{"compound": "ZnTe", "space_group": "P6_422", "system": "ε_biax = +1.5% in the (0001) plane", "method": "r²SCAN", "calculated band gap [eV]": 0.8, "observed": "unstrained ZnTe (cubic, F-43m): band gap = 2.26 eV (300 K)"}
{"compound": "HfPtS4", "space_group": "P2/m", "method": "HSE06@PBE", "calculated band gap [eV]": 1.3}
{"compound": "Ba2CaTeO6", "space_group": "I4/m", "method": "HSE", "calculated band gap [eV]": 4.8}
{"compound": "cubic BAs", "method": "HSE", "calculated band gap [eV]": 1.9, "observed": "band gap = 1.82 eV (zincblende)"}
{"compound": "Ga6PAs2Sb3", "space_group": "Pm", "system": "-0.5% strain applied along the [010] axis", "method": "GGA-PBEsol", "calculated band gap [eV]": 0.0}
{"compound": "ordered InP0.6As0.4", "space_group": "R3m", "method": "PW91", "calculated band gap [eV]": 0.0, "observed": "InP0.6As0.4 (alloy, F-43m): band gap = 0.93 eV (film, 4 K, photoluminescence)"}
{"compound": "TaCr5N6", "space_group": "P-6m2", "system": "+3% biaxial strain parallel to (0001), zero out-of-plane strain", "method": "GGA-PBEsol", "calculated band gap [eV]": 0.0}
{"compound": "CoNb3S6", "space_group": "P6_322", "system": "ε_biax = +3% in the (0001) plane", "method": "WC", "calculated band gap [eV]": 0.0, "observed": "unstrained CoNb3S6 (P6322): band gap = 0 eV (metallic, no gap)"}